First-principles data

Compound	Space group	System	experiment	Theory	Remark	Result
BaSrZrTiO6	Pm	1 + 1 superlattice	-	MACE-MPA-0 (machine-learned potential)	-	atomic volume 14.1 Å³ per atom
C15 SrPd2	-	-	volume 19.97 Å³/atom (diffraction)	PBE	-	atomic volume 20.8 Å³ per atom
CsCl-type LiAg	Pm-3m, no. 221	-	-	vdW-DF	-	density of electronic states g(E) within roughly 0.4 eV on either side of the Fermi level 0.293 states/eV per atom; modulus of rigidity (Hill average) 19.30 GPa; modulus of elasticity (Hill average) 50.87 GPa; elastic tensor component C11 57.48 GPa
Cr3Si-type Nb3Pt	-	-	-	SevenNet-l3i5 (machine-learned potential)	-	ΔHf -0.39 eV atom⁻¹
ZrS2	-	sheet, two layers, parallel, S over S	-	rSCAN	-	CBM depth below vacuum 5.46 eV
SrLaGe4	P6/mmm	2 + 2 superlattice	-	PBE	-	density of electronic states g(E) within roughly 0.4 eV on either side of the Fermi level 0.476 states/eV per atom
Mn2SbAs	P-3m1, no. 164	periodic 4/4 multilayer	-	PBEsol	-	atomic volume 16.8 Å³ per atom
InGaPAs	Pm, no. 6	-	-	PBE	-	calculated band gap 0.00 eV
Li4Ag2BiSb	P-4m2, no. 115	periodic 1/1 multilayer	-	PBEsol	-	ΔHf -0.42 eV atom⁻¹
Cu4O2SeS	P2_1, no. 4	periodic 2/2 multilayer	-	PBEsol	-	atomic volume 14.2 Å³ per atom
In2GaAs2Sb	P3m1, no. 156	-	-	PET-MAD-S 1.6 (machine-learned potential)	-	atomic volume 28.6 Å³ per atom
PdPtAu2	P-6m2, no. 187	periodic 3/3 multilayer	-	LDA	doubtful	density of electronic states g(E) within roughly 0.4 eV on either side of the Fermi level 0.644 states/eV per atom